## C15 LaPt2 (Fd-3m, cubic)
DFT-r2SCAN results
a: 7.822 Å
experiment: a = 7.755 Å (diffraction)